Computed values

compound, symmetry, theory, result, lab value
Co2CuAl3, P-3m1, DFT-r2SCAN, largest local moment 1.05 Bohr magnetons; saturation magnetisation μ_0M_s 0.00 T; magnitude of the spin polarisation of the Fermi-level density of states 0.0 %; min(E_non-FM) − EFM -2 meV per magnetic atom, -
Cs2CrCl4 (dicesium chromium tetrachloride), "Cmce, #64", DFT-r2SCAN, conduction-band-edge exchange splitting ΔEex 1.60 eV, -
Nb3B4, Immm, DFT-r2SCAN, average volume per atom 10.5 Å^3/atom, volume 10.97 Å³/atom (diffraction)
CsNiCl3-type cesium cadmium tribromide, -, r2SCAN+rVV10, Debye velocity vD 1.13 km/s; maximum sound velocity over all directions 2.82 km/s; lowest elastic wave velocity along any direction 0.58 km/s; longitudinal acoustic impedance of the polycrystalline aggregate 11.0 MRayl; minimum lattice thermal conductivity at room temperature (Cahill model) 0.24 W m-1 K-1, -
LaAg2O4, "I41/a, #88", DFT-r2SCAN, largest local moment 0.37 Bohr magnetons, -
Bi4Co3MnO12, "P1, #1", DFT-r2SCAN, average volume per atom 11.7 Å^3/atom, -
Rb2Sr4PbBi2, "I4/mmm, #139", DFT-r2SCAN, ΔEf -0.80 eV per atom, -
CsFeZnAs2, "Pmma, #51", DFT-r2SCAN, ρ 5.37 g cm⁻³; cohesive energy (E_coh) 2.94 eV per atom; N(EF) 0.239 per eV per atom, -
Cu2ZnO4, "I41/amd, #141", DFT-r2SCAN, net spin moment 0.00 μB/atom, -
Na3Co4S8, P-3m1, DFT-PBE, net spin moment 0.04 μB/atom, -
Yb2PI, "R-3m, #166", DFT-r2SCAN, bulk modulus B0 38 GPa, -
ε-FeO(OH), Pmn21, r2SCAN+rVV10, net spin moment 0.00 μB/atom, -